Calculated properties

GGA-PBEsol run on NbRhSi (F-43m) finished: lowest optical phonon at the zone centre (negative if imaginary) = 251.4 cm⁻¹, birefringence (extraordinary less ordinary index) = 0.000
MACE-MPA-0+D3(BJ) (machine-learned potential) run on magnesium titanium trioxide (Cmcm) (remark: without LO-TO splitting) finished: highest zone-center phonon frequency = 729 cm⁻¹ [lab value: MgTiO3 (R-3): highest zone-centre phonon 714 cm⁻¹ (powder, 293 K, Raman spectroscopy)]
GGA-PBEsol run on In₃NbO₄ (Imm2) finished: volume = 18.5 Å³ per atom
ωB97X run on B2NAs (P-4m2), at 7.5 GPa finished: calculated band gap = 5.55 eV
SCAN run on MgCd₃Zn₂Se₆ (P3m1) finished: mean electron effective mass = 0.12 electron masses
GGA-PBEsol run on ReRh₂ (Cmcm) finished: density of states within about 0.2 eV of the Fermi level = 0.629 states/eV per atom
OFR2 run on TaPt₂SSe₅ (P3m1), under an applied pressure of 3 GPa finished: density of states within about 0.2 eV of the Fermi level = 0.302 states/eV per atom
r²SCAN run on KGdTe₂ (R3̄m), +1.6% uniaxial strain parallel to [0001] finished: volume = 36.7 Å³ per atom [lab value: unstrained KGdTe2 (R-3m): volume 35.66 Å³/atom (diffraction)]
PET-OMAD-S (machine-learned potential) run on ScN (P-6m2) finished: lowest optical phonon at the zone centre (negative if imaginary) = 108.0 cm⁻¹
HSE run on Sr3AlO (Pm-3m) finished: calculated band gap = 0.00 eV
DD-RSH-CAM run on CaB₂S₄ (Cccm) finished: calculated smallest direct gap = 3.916 eV
HSE run on K2SF4Cl2 (I4/m) finished: volume = 22.1 Å³ per atom
MACE-MPA-0 (machine-learned potential) run on ordered AlP₀.₅Sb₀.₅ (P4̄m2) finished: volume = 24.7 Å³ per atom
B1WC run on ordered RbIBr₀.₅Cl₀.₅ (Cm), sheared by +3.38% between the [001] and [010] axes finished: calculated band gap = 3.00 eV
LDA run on CsZnInBr2Cl4 (C2) (remark: doubtful: it includes the strain energy of another functional's geometry) finished: energy of mixing from CsZnInCl6 and CsZnInBr6 in the P312 structure = -1.948 meV/atom
SevenNet-l3i5 (machine-learned potential) run on MgRh5 (P-62m) finished: lowest optical phonon at the zone centre (negative if imaginary) = 104.0 cm⁻¹
r²SCAN run on Fe₂RuCd₃ (P4/mmm) finished: lowest optical phonon at the zone centre (negative if imaginary) = 79.54 cm⁻¹
r²SCAN run on AgPS (Pnma) finished: formation energy = -0.17 eV per atom
GGA-PBEsol run on YGa₂AlAs₄ (I4̄2m) finished: mean electron effective mass = 0.11 electron masses
PET-MAD-S 1.6 (machine-learned potential) run on Li₃InAl₂Te₆ (I4̄) finished: volume = 31.1 Å³ per atom
G0W0+BSE run on Ge₂ClF₅ (I4mm) finished: binding energy of the lowest direct exciton = 1.662 eV, energy of the lowest bright exciton = 4.957 eV, refractive index at 589 nm with excitons = 1.730
DD-RSH-CAM run on schiavinatoite (BNbO₄) finished: calculated band gap = 5.22 eV
GGA-PBEsol run on SrPbF6 (R-3) (remark: doubtful) finished: density = 3.955 g/cm³, lattice constant a = 6.196 Å, lattice constant c = 15.48 Å
PET-OMat-S (machine-learned potential) run on CaLaZn₂As₂ (P3̄m1) finished: elastic constant C44 = 45.33 GPa, Poisson's ratio (Hill average) = 0.218, longitudinal speed of sound in a polycrystal = 4.299 km/s, transverse speed of sound in a polycrystal = 2.582 km/s, elastic Debye temperature = 300.1 K